r²SCAN run on spinel Y2CdS4 (Fd-3m), at 1.5 GPa finished: hole effective mass (harmonic mean over directions) = 0.560 m₀
r²SCAN run on Mg2Si (Fm-3m) finished: isotropic Poisson ratio (VRH) = 0.160, isotropic aggregate VP = 7.947 km/s, vt (polycrystal) = 5.055 km/s, Debye temperature from elastic constants = 597.7 K; vs lab value: Poisson's ratio = 0.18, Debye temperature = 578 K (from elastic constants, from measured elastic constants)
r²SCAN run on Sr2RuTaO6 (P4/mmm), +1.6% equibiaxial strain in (001) finished: mean atomic volume = 13.1 Å3/atom
PBEsol run on Mg2HfTiO6 (Fm-3m) finished: CBM effective mass = 0.27 m₀
PBEsol run on LiNbO3 (P4mm), +1.12% [001]/[110] shear strain finished: average nearest-neighbor distance ⟨dNN⟩ = 1.923 Å, shortest center-to-vertex distance in the O coordination polyhedron = 1.792 Å, first-shell O bond distance (max.) = 2.092 Å
HSEsol run on Al4PAs2Sb (R3m) finished: theoretical minimum vertical band gap = 1.488 eV
HSE06 run on ScBN2 (P-6m2) (remark: doubtful: the k-points may have missed a band edge, or a crossing of bands) finished: theoretical minimum vertical band gap = 0.198 eV
HSE06@PBE run on Ba2CaWO6 (Fm-3m), -0.8% biaxial strain in the (001) plane finished: theoretical minimum vertical band gap = 4.691 eV; vs lab value: unstrained Ba2CaWO6 (I4/m): optical gap = 3.6 eV (at room temperature, from the onset of optical absorption)
r²SCAN run on PtHg2 (P4/mmm), +3% [110] uniaxial strain (remark: doubtful) finished: average vF = 9.601 10⁵ m/s
SCAN run on CoPtNiAl3 (Amm2) finished: magnetic moment per atom = 0.26 Bohr magnetons per atom
r²SCAN run on NbTiN (Pmn21), in the HfTiN lattice finished: DOS within ~0.2 eV of EF = 0.591 states/eV per atom
vdW-DF run on Y4BiAsO4 (C2/m), uniaxially strained by -4.5% along [010], zero transverse strain finished: DOS within ~0.2 eV of EF = 0.137 states/eV per atom, ΔE vs. the undeformed cell = 17.98 meV/atom, stress along the uniaxial loading direction (positive for tension) = -6.414 GPa
PBE run on Ga3AsSb2 (Imm2), +1% [010] uniaxial strain finished: unit-cell edge length a = 4.293 Å, b-axis lattice constant = 12.99 Å, lattice constant c = 6.026 Å, calculated density = 5.213 g/cm3, average nearest-neighbor distance ⟨dNN⟩ = 2.568 Å, shortest center-to-vertex distance in the Ga coordination polyhedron = 2.506 Å
PET-MAD-S 1.6 (machine-learned potential) run on Ga5AlN6 (Cm), +1.5% biaxial strain in the (100) plane finished: mean atomic volume = 11.4 Å3/atom
HSE06@PBE run on Mg3S2Se (P-3m1), +1% equibiaxial strain in (11-20) finished: theoretical minimum vertical band gap = 3.933 eV
PBE run on ZnMnSeS (P3m1), -1.6% equibiaxial strain in (0001) finished: relative change in the (0001) interplanar spacing = 1.266 %